Simulation summary

InGaN2 (space group I-42d) | r²SCAN+rVV10 | formation energy from the elements -0.40 eV/atom
PdAg2 (space group C2/m) | DFT-r2SCAN | V/N 16.4 Å^3/atom
Y4Ti3O12 (space group R-3) | DFT-HSE06 | calculated direct band gap 4.42 eV
wurtzite gallium monoarsenide | DFT-r2SCAN | ρ 5.28 g/cm³ | E_hull (compound itself excluded from the hull) 11 meV atom⁻¹ | E_coh 3.30 eV/atom; vs experiment: GaAs (F-43m): density 5.32 g/cm³ (semi-insulating); GaAs (zincblende, F-43m): cohesive energy 3.3 eV per atom
PtBe7Sn8As16 (space group I-4) | DFT-r2SCAN | ρ 5.53 g/cm³ | E_hull (compound itself excluded from the hull) 61 meV atom⁻¹ | E_coh 3.47 eV/atom | total density of states (TDOS) at E_F 0.10 per eV per atom
YGa6 (space group P4/nbm), (201)-oriented surface | DFT-r2SCAN | E_ads(H) from r2SCAN -0.12 eV | E_ads(N) from r2SCAN -0.22 eV | r2SCAN adsorption energy of H relative to that of N 0.10 eV
clinopyroxene magnesium metagermanate | DFT-HSE06 | calculated band-gap energy 4.61 eV; vs experiment: MgGeO3 (Pbca): optical gap 5.68 eV (polycrystal, 295 K, diffuse reflectance)
SrPd2Al5 (space group Immm) | DFT-r2SCAN | magnetization M 0.00 μB/atom
Sr2HfS4 (space group Pbca) | r²SCAN+rVV10 | V/N 25.6 Å^3/atom
Y4BSe3 (space group Cmmm), (201)-oriented surface | DFT-r2SCAN | specific surface energy 0.71 J m-2
ZrSi2O6 (space group C2/c) | DFT-r2SCAN | optical permittivity ε_opt 2.99 | frequency of the softest optical mode at the Brillouin-zone center 97 cm⁻¹ | maximum zone-center phonon frequency with LO-TO splitting 1185 cm⁻¹
CoO2 (cobalt(IV) oxide) (space group I4/m) | DFT-r2SCAN | magnetization M 0.00 μB/atom